Calculated properties

PBE run on TaNbO5 (Pmm2, No. 25), -0.5% strain applied along the [001] axis finished: computed band gap = 1.51 eV
LDA run on LaPrCl6 (P-6, No. 174) finished: magnetic moment = 0.25 μB per atom
PBE run on MnTe (P63/mmc, No. 194), (0001) plane strained biaxially by -1.2% finished: magnetic moment = 0.95 μB per atom
PBE run on Ta5Ni4Si4 (I4/m, No. 87) finished: lattice constant a = 10.09 Å, lattice constant c = 3.565 Å
HSE06@PBE run on cubic Cs3Sb (Fm-3m) finished: computed band gap = 1.54 eV; vs measured: band gap 1.6 eV (DO3)
PBEsol run on LaAu2Si2 (I4/mmm, No. 139) finished: volume = 19.0 Å³ per atom; vs measured: volume 19.15 Å³/atom (diffraction)
PBE run on CrMoN2 (Pmm2, No. 25), (001) plane strained biaxially by +1% finished: longest distance from Cr to its first shell of neighbours = 2.104 Å, strain normal to the (001) plane = -0.566 %
PBEsol run on Cr2Au (I4/mmm, No. 139) (remark: doubtful) finished: density = 12.51 g/cm³, mean distance to the nearest neighbour = 2.470 Å, lattice constant a = 2.974 Å, lattice constant c = 9.032 Å, mean distance from the Au site to its 14 nearest neighbours = 2.808 Å